Calculated properties

| formula | space group | case | functional | remark | result | measured |
|---|---|---|---|---|---|---|
| wurtz-stannite Ag₂CdSiS₄ | - | (010)-plane biaxial strain: +2.4% | hybrid DFT (HSE06) | - | computed minimum direct band gap 2.179 eV | unstrained Ag2CdSiS4 (Pmn21): band gap = 2.56 eV (powder, diffuse reflectance) |
| TiFeCoSi | F4̄3m | in the CrFeCoSi lattice | MACE-MPA-0 (machine-learned potential) | without LO-TO splitting | highest-frequency Γ mode without LO–TO splitting 385 cm^-1 | - |
| ordered Mg₀.₂₅Hg₀.₂₅Zn₀.₅Te | Cm | - | DFT-PBEsol | - | computed band gap 0.6 eV | - |
| GaB₂P₃ | P3m1 | (0001)-plane biaxial strain: +0.8% | DFT (r2SCAN) | - | εzz (z normal to the (0001) plane) -0.225 % | - |